First-principles data

CaTaO₂N (calcium tantalum oxynitride) (Pmc2₁, orthorhombic) (geometry optimized with r2SCAN) was studied in r2SCAN0, where its calculated least direct gap equals 3.67 eV. Experimentally, CaTaO2N (perovskite, Pnma) has an optical gap of 2.4 eV (powder, from absorption onset wavelength, diffuse reflectance).

Within r2SCAN+D3, chalcocyanite (copper sulphate) is found to have a calculated least direct gap of 1.29 eV.

magnesiochromite (magnesium chromite) was studied in B3LYP, where its calculated least direct gap equals 4.86 eV. As measured, MgCr2O4 (Fd-3m) has a band gap of 2.98 eV (nanostructure).

alpha-calcium silicon nitride was studied in vdW-DF2, where its calculated least direct gap equals 3.39 eV. Experimentally, it has an optical gap of 4.16 eV (orthorhombic, powder, diffuse reflection spectrum).

Within G0W0 from r2SCAN, Cs3Nb2AsSe11 (Cc) (on the r2SCAN+rVV10 structure) is found to have a calculated least direct gap of 2.50 eV.

AsSeI (P2₁/c, monoclinic) (structure relaxed with r2SCAN+rVV10) was studied in HSE (remark: it relaxed far from the starting structure), where its calculated least direct gap equals 2.12 eV.

PbBiO2Cl (Cmcm) was studied in B3LYP, where its calculated least direct gap equals 3.73 eV. As measured, it has an optical gap of 2.45 eV (at an unstated temperature, by diffuse reflectance, on a powder).

Within mBJ, rhombohedral dibismuth tritelluride (R3̄m, rhombohedral) (structure relaxed with r2SCAN+rVV10) is found to have a calculated least direct gap of 0.78 eV. In experiments on it, the smallest direct gap is 0.18 eV.

Gd2O3 (Ia-3) was studied in r2SCANh, where its calculated least direct gap equals 4.90 eV. Experimentally, Gd2O3 (C2/m) has an optical gap of 5.1 eV (roughly, at an unstated temperature, by electron energy-loss spectroscopy, on a thinned polycrystal).

Within mTASK, CsDyCdSe3 (Cmcm) (on the r2SCAN+rVV10 structure) (remark: 4f levels left out) is found to have a calculated least direct gap of 3.96 eV. Measurements on it find a band gap of 2.57 eV (single crystal, (010) face).

rock-salt lutetium(III) nitride was studied in HSE06+D3, where its calculated least direct gap equals 1.51 eV. As measured, LuN (Fm-3m) has a smallest direct gap of 1.6 eV (optical interband edge).

Within PBE0, Tl₆SI₄ (P4/mnc, tetragonal) is found to have a calculated least direct gap of 2.97 eV. As measured, Tl6SI4 (P4/mnc) has a band gap of 2.1 eV.